First-principles data

PbGeTi<sub>2</sub>O<sub>6</sub> [I4mm], (001) biaxial strain, ε = -2% / PET-OMat-S (machine-learned potential) / strain energy 6.340 meV/atom / mean in-plane stress σ<sub>∥</sub> (positive = tensile) -3.731 GPa
magnesium metagermanate [C2/m], (001) biaxial strain, ε = -1% / PBEsol / effective mass of electrons 0.34 m_0
Si<sub>3</sub>C<sub>5</sub> [P-43m] / B3PW91 / calculated smallest direct gap 2.865 eV
IrTiO<sub>4</sub> [Cmmm], +0.5% [001] uniaxial strain / PBEsol / calculated energy band gap 0.00 eV
Cs2Tl2BrCl5 [I4mm] / r2SCAN / calculated energy band gap 0.91 eV
vanadium(III) oxychloride, nanosheet, both in-plane lattice constants changed by +2% / r2SCAN+rVV10 / CBM depth below vacuum 5.61 eV
ordered Mg<sub>2</sub>Ge<sub>0.5</sub>Sn<sub>0.5</sub>O<sub>4</sub> [P2/m] / PBEsol / ΔH<sub>f</sub> -2.37 eV atom⁻¹
Li<sub>3</sub>SiC<sub>2</sub> [Imm2] / PBE / volume per atom 15.2 A^3/atom
triiron tetraselenide [C2/m], FM ordering / r2SCAN+rVV10 / net magnetization 0.61 μ_B/atom; vs measured: Fe3Se4 (C2/m): saturation moment per atom 0.09857 μB (experimental value quoted from Adachi 1961)
VNi<sub>3</sub>Li<sub>3</sub>O<sub>8</sub> [R-3m] / PBE+U / a 5.864 angstrom / lattice constant c 14.52 angstrom
scandium bismuthide [Fm-3m] / LDA / incompressibility 70 GPa
Fe2CoPt [P-6m2] / PBEsol / DOS within ~0.2 eV of E<sub>F</sub> 1.148 states/eV per atom / Fermi velocity averaged over the Fermi surface 2.507 10⁵ m/s / spin polarization near the Fermi level -62.38 % / max. atomic spin moment m<sub>s</sub> 2.629 Bohr magnetons
Co<sub>2</sub>Hf<sub>3</sub>Si<sub>3</sub> [Cmcm] / PBE / calculated energy band gap 0.00 eV
potassium nitrate [R3m], +2% [1-100] uniaxial strain / PET-OMAD-S+D3(BJ) (machine-learned potential) / volume per atom 14.5 A^3/atom; vs measured: unstrained KNO3 (R3m): volume 15.92 Å³/atom (diffraction)
Tl<sub>2</sub>ZnNa<sub>6</sub> [C2/m] / PET-MAD-S 1.6 (machine-learned potential) (remark: doubtful) / volume per atom 28.7 A^3/atom
TaWCo6 [P-6m2], -1.2% biaxial strain in the (11-20) plane / PBEsol (remark: doubtful) / mean in-plane stress σ<sub>∥</sub> (positive = tensile) -6.972 GPa
zirconium ditelluride, nanosheet, uniaxial strain ε<sub>xx</sub> = +1%, x ∥ shortest lattice vector / PBEsol / mean nearest-neighbour (NN) spacing 2.875 angstrom / vertical height h between the lowest and highest atoms 3.616 angstrom / smallest first-neighbour distance of tellurium 2.875 angstrom / longest Te–neighbour distance in the first coordination sphere 2.881 angstrom / in-plane transverse strain -0.217 %
PdO<sub>8</sub>ICl [R3], using the NiO<sub>8</sub>ICl cell parameters / r2SCAN+rVV10 (remark: doubtful) / DOS within ~0.4 eV of E<sub>F</sub> 0.488 states/eV per atom
HfFe6Ge6 [P6/mmm] / PBE / volume per atom 13.8 A^3/atom; vs measured: volume 13.47 Å³/atom (diffraction)
magnesium orthostannate [Pbam] / PBEsol / a 5.168 angstrom / lattice parameter b 9.826 angstrom / lattice constant c 3.076 angstrom / theoretical density 4.919 g/cm3 / mean nearest-neighbour (NN) spacing 2.035 angstrom; vs measured: Mg2SnO4 (spinel, Fd-3m): density 4.864 g/cm³ (X-ray density)
PbHfSrBaO<sub>6</sub> [F-43m] / RPBE / effective mass of electrons 0.32 m_0
K2TaNbO6 [P4/mmm], at 8 GPa / PET-MAD-S 1.6+D3(BJ) (machine-learned potential) / volume per atom 12.1 A^3/atom
ZrSiO4 [P2], on the lattice of TiSiO4 / PBE / calculated smallest direct gap 4.823 eV
ScZr2TaO8 [I-4] / PBE / ΔH<sub>f</sub> -3.27 eV atom⁻¹